YCu<sub>2</sub>BiO<sub>2</sub>Se<sub>2</sub> (Cmm2) (P = 5 GPa) was studied in r2SCAN, where its a equals 5.451 angstrom, its b-axis length equals 16.31 angstrom, its c equals 8.632 angstrom, its theoretical density equals 7.983 g/cm3, its mean nearest-neighbour distance equals 2.360 angstrom and its shortest center-to-vertex distance in the Y coordination polyhedron equals 2.246 angstrom.

Within r²SCAN+D3(BJ), C<sub>8</sub>H<sub>10</sub>N<sub>2</sub>O<sub>6</sub> (P1) (uniaxial strain ε = -1.2% along [100]) is found to have an a of 4.773 angstrom, a b-axis length of 5.339 angstrom, a c of 9.468 angstrom, a theoretical density of 1.647 g/cm3, a mean nearest-neighbour distance of 1.101 angstrom and a shortest center-to-vertex distance in the H coordination polyhedron of 0.980 angstrom. Experiment gives C8H10N2O6 (P1) a = 4.918, b = 5.49, c = 9.532 Å (293 K, X-ray diffraction, on the paper's own axes).

ordered CdS<sub>0.8</sub>Se<sub>0.2</sub> (R3m) was studied in r2SCAN, where its a equals 4.195 angstrom, its c equals 51.42 angstrom, its theoretical density equals 4.891 g/cm3, its mean nearest-neighbour distance equals 2.556 angstrom, its shortest center-to-vertex distance in the S coordination polyhedron equals 2.543 angstrom and its maximum distance from S to its first-shell neighbors equals 2.558 angstrom.

RhSn (Pnma) (+1.2% biaxial strain in the (100) plane) was studied in r2SCAN, where its a equals 5.768 angstrom, its b-axis length equals 3.952 angstrom, its c equals 6.686 angstrom, its theoretical density equals 9.658 g/cm3, its mean nearest-neighbour distance equals 2.669 angstrom and its shortest center-to-vertex distance in the Rh coordination polyhedron equals 2.669 angstrom.

Pr<sub>2</sub>Zr<sub>2</sub>O<sub>5</sub>S<sub>2</sub> (I4/mmm) was studied in PBEsol, where its a equals 3.963 angstrom, its c equals 23.86 angstrom, its theoretical density equals 5.393 g/cm3, its mean nearest-neighbour distance equals 2.270 angstrom, its shortest center-to-vertex distance in the O coordination polyhedron equals 1.956 angstrom and its maximum distance from O to its first-shell neighbors equals 2.065 angstrom.

Sn3P4 (P-43m) was studied in HSE06, where its a equals 5.592 angstrom, its theoretical density equals 4.558 g/cm3, its mean nearest-neighbour distance equals 2.535 angstrom, its shortest center-to-vertex distance in the Sn coordination polyhedron equals 2.535 angstrom and its maximum distance from Sn to its first-shell neighbors equals 2.535 angstrom.

PbTi3O7 (P21/m) was studied in r2SCAN, where its a equals 6.611 angstrom, its b-axis length equals 3.814 angstrom, its c equals 10.77 angstrom, its theoretical density equals 5.718 g/cm3, its mean nearest-neighbour distance equals 1.912 angstrom and its β (conventional cell) equals 98.18 deg. In experiments on PbTi3O7 (P21/m), the density is 5790 kg/m³, or 5.79 g/cm³ (monoclinic).

Within HSE06, SiGeC2 (P3m1) (at 2 GPa) is found to have an a of 3.136 angstrom, a c of 20.55 angstrom, a theoretical density of 4.734 g/cm3, a mean nearest-neighbour distance of 1.906 angstrom, a shortest center-to-vertex distance in the Si coordination polyhedron of 1.878 angstrom and a maximum distance from Si to its first-shell neighbors of 1.912 angstrom.